cubic cesium aluminate in Fd-3m by DFT (r2SCAN) => cell volume per atom 17 Å³/atom [expt.: volume 16.60 Å³/atom (diffraction)]
NbBS in R-3m by DFT (r2SCAN) => cell volume per atom 15 Å³/atom
rhombohedral BaFeO₃ in R3m by DFT (r2SCAN) => cell volume per atom 13 Å³/atom [expt.: volume 13.08 Å³/atom (293 K, diffraction)]
tetragonal ordered Be₃Te₂I₁.₅Br₀.₅ in I-42d by r2SCAN+rVV10 => cell volume per atom 25 Å³/atom
AcCoO3 in Pm-3m by r2SCAN+U => cell volume per atom 12 Å³/atom
tetragonal Ge₃IrTh in I4mm by r2SCAN+rVV10 => cell volume per atom 19 Å³/atom
BaAu in Pnma by DFT-PBE => cell volume per atom 34 Å³/atom [expt.: volume 32.83 Å³/atom (diffraction)]
hexagonal Ir₃LaMg₂ in P6/mmm by DFT-PBE => cell volume per atom 19 Å³/atom
monoclinic Br₃CsPd in P2₁/c by r2SCAN+rVV10 => cell volume per atom 34 Å³/atom
triclinic Br₅InSTi in P-1 by r2SCAN+rVV10 => cell volume per atom 29 Å³/atom
tetragonal NaRhSiSr in P4/nmm by r2SCAN+rVV10 => cell volume per atom 28 Å³/atom
γ-titanium aluminide in P4/mmm by DFT (r2SCAN) => cell volume per atom 16 Å³/atom